Calculated properties

CoAu6Al [P4/mmm] by r²SCAN (remark: not the ground state) → net moment 0.00 μB per atom
MgMnF6 [Fm-3m], spins up-up-down-down by HSE06 → net moment 0.00 μB per atom
Ba2FeMoO6 [P4/mmm] by vdW-DF → net moment 0.36 μB per atom [expt.: Ba2FeMoO6 (double perovskite, Fm-3m): saturation moment per atom = 0.3 μB (polycrystal, high-field value, low temperature, SQUID magnetometry)]
CoAg [R-3m], +0.8% biaxial strain in the (0001) plane by r²SCAN-L → net moment 0.87 μB per atom
Heusler Co2FeGe [Fm-3m], (001)-plane biaxial strain: +2%, cell clamped out of plane by GGA-PBEsol → net moment 1.37 μB per atom [expt.: unstrained Co2FeGe (full-Heusler, Fm-3m): saturation moment per atom = 1.385 μB]
tetragonal copper iron sulfide [I-4], +4.5% strain along the [001] axis, no transverse cell relaxation by HSE06 → net moment 0.00 μB per atom
tetragonal NiCo2Ir12 [I4/m], (001)-plane biaxial strain: +1.6%, cell clamped out of plane by GGA-PBEsol → net moment 0.25 μB per atom
tetragonal Ni15CoFe4 [P4/mmm], under uniaxial strain of -1% in the [110] direction by r²SCAN → net moment 1.28 μB per atom
tetragonal Ga3FeMn2 [P4/mmm] by r²SCAN → net moment 0.39 μB per atom
cubic AlPtCoTi [F-43m] by WC → net moment 0.42 μB per atom
FePt2Zn [Pmmm], spins up-up-down by LDA → net moment 0.29 μB per atom
tetragonal NiPtCoFe3 [P4mm] by r²SCAN → net moment 1.99 μB per atom